- Sc2InGaN4 (Fmmm, No. 69): DFT (PBE) V/N 11.6 Å^3/atom
- ScInN2 (R-3m), -1.5% uniaxial strain along [0001]: DFT (PBE) V/N 12.1 Å^3/atom
- Mg2Pb3Se5 (I4/mmm, No. 139), -1.6% uniaxial strain along [100]: PET-OMat-S (machine-learned potential) V/N 26.7 Å^3/atom
- In4TeSe2S (P3m1): PBE+D3(BJ) V/N 30.1 Å^3/atom
- HfZr4N5 (R-3m): PET-MAD-S 1.6 (machine-learned potential) V/N 12.1 Å^3/atom
- BaMgSe2 (R-3m, No. 166), at 4 GPa: MACE-MPA-0 (machine-learned potential) V/N 26.4 Å^3/atom
- beta-BiI, +0.5% uniaxial strain along [100]: PBE+D3(BJ) V/N 39.5 Å^3/atom [experiment: unstrained BiI (C2/m): volume = 39.78 Å³/atom (diffraction)]
- NaNbO3 (R3m, No. 160), +0.8% uniaxial strain along [0001]: DFT (PBEsol) V/N 12.4 Å^3/atom [experiment: unstrained NaNbO3 (Pbcm): volume = 11.89 Å³/atom (diffraction)]